First-principles data

According to HSE, rocksalt CaTe (space group Fm-3m, #225) (at 4 GPa) has a calculated min. direct gap of 3.374 eV.

At the r²SCAN level, Na2 Te1 (space group Fm-3m, #225) shows a calculated min. direct gap of 2.675 eV.

At the TASK level, SrZn2As2 (space group P-3m1) (on the lattice of SrZn2P2) shows a calculated min. direct gap of 1.626 eV.

According to GW (G0W0@PBE), rock-salt MgSe (space group Fm-3m) (+3.6% shear strain between [110] and [001]) has a calculated min. direct gap of 3.683 eV. When unstrained MgSe (zincblende, F-43m) is measured, the band gap is 4.0 eV.

At the r²SCAN level, O3 Pb1 Ti1 (space group P4mm, #99) (+2.25% biaxial strain in the (001) plane, other dimensions held) shows a calculated min. direct gap of 2.525 eV.

At the GW (G0W0@PBE) level, Al1 B1 N2 (space group P-4m2, #115) (+4.5% biaxial strain in the (001) plane, other dimensions held) shows a calculated min. direct gap of 4.286 eV.

According to LDA, GaAlN2 (space group R-3m) has a calculated min. direct gap of 2.680 eV.

At the GGA-PBE level, Be1 S2 Zn1 (space group R3m, #160) shows a calculated min. direct gap of 3.337 eV.

At the GW (G0W0@PBE) level, B1 Ga1 P2 (space group P-4m2, #115) shows a calculated min. direct gap of 1.504 eV.

According to GW (G0W0@PBE), B1 LiCl (+1.5% biaxial strain in the (110) plane) has a calculated min. direct gap of 8.777 eV. In experiments on unstrained LiCl (rock salt, Fm-3m), the band gap is 9.4 eV (mostly low-temperature values).

At the HSE06@PBE level, Br2 Cs1 F1 (space group P4/mmm, #123) (+3% biaxial strain in the (001) plane, other dimensions held) shows a calculated min. direct gap of 3.201 eV.

According to HSE06@PBE, B1 CsF has a calculated min. direct gap of 7.688 eV.

At the GW (G0W0@PBE) level, Cl2 Cs1 I1 (space group R-3m, #166) shows a calculated min. direct gap of 4.789 eV.

At the PBE0@PBE level, Ga1 H1 Si1 Sr1 (space group P3m1, #156) (-1% biaxial strain in the (0001) plane) shows a calculated min. direct gap of 2.422 eV.

At the GW (G0W0@PBE) level, B1 SrTe (-0.8% biaxial strain in the (001) plane) shows a calculated min. direct gap of 3.540 eV. Measurements on unstrained SrTe (Fm-3m) find a smallest direct gap of 3.6 eV (optical spectroscopy).

At the PW91 level, Ge1 O4 Sn1 (space group I-4m2, #119) (-4.5% biaxial strain in the (100) plane, other dimensions held) shows a calculated min. direct gap of 2.870 eV.

At the GGA-PBEsol level, perovskite KZnF$_3$ (at 6 GPa) shows a calculated min. direct gap of 5.987 eV.

According to GW (G0W0@PBE), rocksalt NaF (at 1.5 GPa) has a calculated min. direct gap of 10.89 eV. In experiments on NaF (NaCl structure, Fm-3m) at ambient pressure, the band gap is 11.6 eV.

According to PBEsol+D3(BJ), Se1 Zn1 (at 1 GPa) has a calculated min. direct gap of 1.344 eV. As measured, Se1 Zn1 (zincblende, F-43m) at ambient pressure has a band gap of 2.7 eV (298 K).

According to GGA-PBE, CaC2-type BaO$_2$ (-2.4% biaxial strain in the (001) plane) has a calculated min. direct gap of 2.475 eV.

At the GW (G0W0@PBE) level, wurtzite SiC (-2.25% biaxial strain in the (10-10) plane) shows a calculated min. direct gap of 4.894 eV. Measurements on unstrained SiC (cubic, F-43m) find a smallest direct gap of 6.0 eV (300 K).

At the HSE level, cubic BP (-1.5% uniaxial strain along [110], other dimensions held) shows a calculated min. direct gap of 4.149 eV. Experiment gives BP (F-43m) a smallest direct gap of 4.25 eV (film, photo- and electroreflectance).

At the GGA-PBE level, rocksalt RbBr shows a calculated min. direct gap of 4.194 eV. Measurements on RbBr (Fm-3m) find an optical gap of 6.6 eV (lowest absorption peak).

According to LDA, half-Heusler TiCoSb (space group F-43m) has a calculated min. direct gap of 1.871 eV.